## tetragonal CsPb2Br5
HSE06, Reuss's bound, as under hydrostatic pressure results
bulk modulus: 10 GPa
lab value: bulk modulus = 11.5 GPa (tetragonal layered, high-pressure diffraction)

## TiOCl (space group #59)
PBEsol, Reuss's bound, as under hydrostatic pressure results
bulk modulus: 5 GPa
lab value: bulk modulus = 31 GPa (orthorhombic layered oxyhalide, ambient-pressure phase, 300 K, synchrotron x-ray powder diffraction)

## L10 NbIr
HSE06 results
bulk modulus: 289 GPa
lab value: bulk modulus = 301 GPa (CuAu type)

## perovskite NaMgF3 (space group #62)
vdW-DF3-opt2 results
bulk modulus: 73 GPa
lab value: bulk modulus = 75.6 GPa (single crystal, Brillouin scattering)

## zinc-blende HgSe (space group #216)
PBE+D3 results
bulk modulus: 48 GPa
lab value: bulk modulus = 50 GPa (zincblende)

## Be (space group #194)
optB86b-vdW results
bulk modulus: 121 GPa
lab value: bulk modulus = 114 GPa (hcp, single crystal, 300 K, single-crystal XRD under compression)

## K2Mg(CO3)2 (space group #166)
revPBE, Reuss's bound, as under hydrostatic pressure results
bulk modulus: 27 GPa
lab value: bulk modulus = 57 GPa (single crystal, synchrotron single-crystal XRD in a diamond-anvil cell)

## rock-salt MgS (space group Fm-3m)
PET-MAD, Reuss's bound at 300 K, on a structure that the potential relaxed and DFT didn't results
bulk modulus: 77 GPa
lab value: bulk modulus = 78.9 GPa (powder, high-pressure equation of state)

## HgTe (space group F-43m)
revPBE+D3 results
bulk modulus: 41 GPa
lab value: bulk modulus = 43 GPa (zincblende)

## bixbyite In2O3 (space group Ia-3)
RPBE results
bulk modulus: 131 GPa
lab value: bulk modulus = 184 GPa (powder, synchrotron XRD in diamond anvil cell at room temperature)

## monticellite (CaMgSiO4) (space group Pnma)
SCAN results
bulk modulus: 112 GPa
lab value: bulk modulus = 113 GPa (olivine, single crystal, 300 K, isothermal, K' fixed at 4, natural sample with minor Fe, high-pressure X-ray diffraction)

## B2 LaAg
AM05 results
bulk modulus: 55 GPa
lab value: bulk modulus = 48.9 GPa (270 K, from measured elastic constants)

## skutterudite RhSb3
optB86b-vdW results
bulk modulus: 93 GPa
lab value: bulk modulus = 95 GPa (skutterudite)

## hcp Co
PBE results
bulk modulus: 215 GPa
lab value: bulk modulus = 191.4 GPa (isothermal)

## quartz-type GaAsO4
r2SCAN results
bulk modulus: 36 GPa

## Be2SiO4 (space group R-3)
vdW-DF-cx results
bulk modulus: 175 GPa
lab value: bulk modulus = 212.8 GPa (phenacite, single crystal, 298 K, adiabatic)

## spinel ZnGa2O4 (space group Fd-3m), on the r2SCAN structure
AFQMC, under hydrostatic pressure results
remark: in a supercell of 14 atoms, carried to the infinite crystal by the RPA
bulk modulus: 181 GPa
lab value: bulk modulus = 233 GPa (spinel)

## Ca3Fe2Si3O12 (space group #230)
LDA results
bulk modulus: 161 GPa
lab value: bulk modulus = 157 GPa (andradite garnet, adiabatic)

## chalcopyrite CuInTe2
rev-vdW-DF2 results
bulk modulus: 45 GPa
lab value: bulk modulus = 45 GPa (at room temperature)

## skutterudite RhAs3
PBE+D3 results
bulk modulus: 127 GPa
lab value: bulk modulus = 130 GPa (skutterudite)

## zircon-type GdVO4
rVV10 results
bulk modulus: 129 GPa
lab value: bulk modulus = 114.6 GPa (powder, ultrasonic measurements)

## beta-brass (CuZn) (space group Pm-3m)
r2SCANh results
bulk modulus: 132 GPa
lab value: bulk modulus = 116.2 GPa (from measured elastic constants)

## C15 CaAl2 (space group Fd-3m)
RPBE results
bulk modulus: 53 GPa
lab value: bulk modulus = 47 GPa

## Ca(OH)2 (space group P-3m1)
BEEF-vdW, Reuss's bound, as under hydrostatic pressure results
bulk modulus: 17 GPa
lab value: bulk modulus = 37.8 GPa (powder, static compression)

## beta′-MgAg
HSE06+D3 results
bulk modulus: 78 GPa
lab value: bulk modulus = 65.5 GPa (beta', single crystal, 300 K, from single-crystal elastic constants)

## Cr2AlC MAX phase (space group P63/mmc)
HSEsol results
bulk modulus: 120 GPa
lab value: bulk modulus = 165 GPa (MAX phase)

## Pb (space group #225)
r2SCAN+D4 results
bulk modulus: 46 GPa
lab value: bulk modulus = 45.8 GPa (cast)

## orthorhombic perovskite LaGaO3
LDA results
bulk modulus: 187 GPa
lab value: bulk modulus = 165 GPa (second-order Birch-Murnaghan fit to published V-P data)

## spinel MnFe2O4 (space group #227)
LAK results
bulk modulus: 161 GPa
lab value: bulk modulus = 185 GPa (spinel)

## cubanite (CuFe2S3) (space group #62)
PBE0 results
bulk modulus: 65 GPa
lab value: bulk modulus = 55.3 GPa (orthorhombic cubanite, single crystal, 300 K, single-crystal X-ray compression)

## Ti3SiC2 MAX phase
revPBE results
bulk modulus: 178 GPa
lab value: bulk modulus = 185.6 GPa

## zinc-blende BeTe
rev-vdW-DF2 results
bulk modulus: 58 GPa
lab value: bulk modulus = 66.8 GPa (zinc blende (B3), powder, 300 K)